{"formula": "NaCl-type lithium bromide", "xc": "GW (G0W0@PBE)", "calculated lowest direct bandgap [eV]": 7.324, "experiment": "band gap 7.6 eV (rock salt, mostly low-temperature values)"}
{"formula": "GaInSe2", "case": "ultrathin sheet, uniaxially strained in-plane by +1.6%, normal to a shortest lattice vector", "xc": "GGA-PBE", "average distance from each atom to its closest neighbor [angstrom]": 2.594, "thickness t measured between outermost atomic centres [angstrom]": 5.102, "shortest In–neighbor distance in the first coordination shell [angstrom]": 2.645, "longest In–neighbour distance in the first coordination sphere [angstrom]": 2.652, "in-plane transverse strain [%]": -0.382}
{"formula": "Zr2HfS6", "sg": "P-3m1", "case": "+0.75% shear, axes [1-100] and [11-20]", "xc": "r2SCAN+D3(BJ)", "average distance from each atom to its closest neighbor [angstrom]": 2.550, "shortest S–neighbor distance in the first coordination shell [angstrom]": 2.538, "longest S–neighbour distance in the first coordination sphere [angstrom]": 2.562}
{"formula": "Ti2S3Se", "sg": "P3m1", "xc": "LDA", "D(E) averaged from about 0.2 eV below to about 0.2 eV above E_F [states/eV per atom]": 0.225, "G_VRH [GPa]": 35.94, "modulus of elasticity (Hill average) [GPa]": 87.18, "c11 [GPa]": 153.4, "c12 [GPa]": 33.25, "c13 [GPa]": 17.10}
{"formula": "GaGeInO4", "sg": "R3m", "xc": "r²SCAN", "hole eff. mass (directional harmonic avg.) [m0]": 4.536}
{"formula": "Cr2CdSr2O7", "sg": "C2/c", "xc": "PBE+U", "magnetization M [μ_B/atom]": 0.33}
{"formula": "BaSi2", "sg": "P-3m1", "case": "on the lattice of CaSi2", "xc": "GGA-PBE", "remark": "without LO-TO splitting", "highest optical phonon frequency at Γ [cm⁻¹]": 507, "experiment": "BaSi2 (orthorhombic, Pnma): highest zone-centre phonon 486 cm⁻¹ (film, Raman microscopy)"}
{"formula": "Ga9Co2Gd", "sg": "P6/mmm", "xc": "PBE+U", "formation energy [eV/atom]": -0.27}
{"formula": "Nb2CAs MAX phase", "case": "+2.4% (0001) biaxial strain, out-of-plane dimension fixed", "xc": "r²SCAN", "D(E) averaged from about 0.2 eV below to about 0.2 eV above E_F [states/eV per atom]": 0.328, "total energy per atom referenced to zero strain [meV atom⁻¹]": 23.28, "avg. in-plane stress (+ = tension) [GPa]": 10.34}
{"formula": "NiAs-type MoN", "sg": "P63/mmc", "xc": "GGA-PBE", "D(E) averaged from about 0.2 eV below to about 0.2 eV above E_F [states/eV per atom]": 0.844, "mean magnitude of the group velocity on the Fermi surface [10⁵ m/s]": 3.486}
{"formula": "L12 MgAg3", "sg": "Pm-3m", "case": "+0.5% biaxial strain in the (001) plane", "xc": "EAM (force field)", "remark": "without LO-TO splitting", "highest optical phonon frequency at Γ [cm⁻¹]": 276}
{"formula": "Ni3Fe2Mn", "sg": "P2/m", "case": "(001) in-plane biaxial strain of -1.5%", "xc": "MEAM (force field)", "cell volume per atom [A^3/atom]": 11.4}
{"formula": "tin monoxide (SnO)", "sg": "Fm-3m", "xc": "SevenNet-0 (machine-learned potential)", "cell volume per atom [A^3/atom]": 16.7, "experiment": "SnO (P4/nmm): volume 17.48 Å³/atom (diffraction)"}
{"formula": "CdSnP2", "sg": "P3m1", "case": "+0.5% uniaxial strain along [11-20]", "xc": "GGA-PBEsol", "cell volume per atom [A^3/atom]": 25.4}
{"formula": "AgW3S3", "sg": "P63/m", "xc": "LDA", "density [g/cm³]": 10.68, "average distance from each atom to its closest neighbor [angstrom]": 2.512, "unit-cell parameter a [angstrom]": 7.838, "lattice parameter c [angstrom]": 4.418, "⟨d⟩ from the W site to its 11 NNs [angstrom]": 2.658}
{"formula": "TaTi4C5", "sg": "R-3m", "xc": "PET-OMat-S (machine-learned potential)", "bulk modulus [GPa]": 258}
{"formula": "WRuO5", "sg": "P4/mmm", "xc": "r²SCAN", "calculated energy gap [eV]": 0.00}
{"formula": "4H-germanium", "case": "(10-10) in-plane biaxial strain of -1.5%", "xc": "GGA-PBEsol", "total energy per atom referenced to zero strain [meV atom⁻¹]": 4.739, "avg. in-plane stress (+ = tension) [GPa]": -2.264}
{"formula": "MoCr2N3", "sg": "P-62m", "case": "42% unlike-species pairs, P-62m ordering", "xc": "r²SCAN", "remark": "doubtful", "D(E) averaged from about 0.4 eV below to about 0.4 eV above E_F [states/eV per atom]": 0.417, "spin polarisation near the Fermi level [%]": 26.70, "maximum atom-resolved spin moment [μB]": 2.655}
{"formula": "AgW6", "sg": "Fmmm", "xc": "EAM (force field)", "lowest zone-centre optic mode frequency (negative when imaginary) [cm⁻¹]": 41.27}
{"formula": "Hf2SSe3", "sg": "P3m1", "xc": "rev-vdW-DF2", "cell volume per atom [A^3/atom]": 24.0}
{"formula": "Ga5Al3Se8", "sg": "P3m1", "case": "+1% biaxial strain in the (0001) plane", "xc": "PBEsol+D3(BJ)", "remark": "doubtful", "electron effective mass m* [m0]": 0.50}
{"formula": "InSbSe2Te", "case": "ultrathin sheet, using the BiSbSe2Te cell parameters", "xc": "GGA-PBEsol", "remark": "doubtful", "EA [eV]": 4.82}
{"formula": "Al4IrPt3", "sg": "R3", "xc": "PET-OMat-S (machine-learned potential)", "c44 [GPa]": 76.02, "Poisson's ratio (Hill)": 0.326, "longitudinal wave speed c_L in a polycrystal [km/s]": 4.808, "transverse sound velocity v_t of the polycrystalline aggregate [km/s]": 2.444, "Debye temperature from elastic constants [K]": 333.2}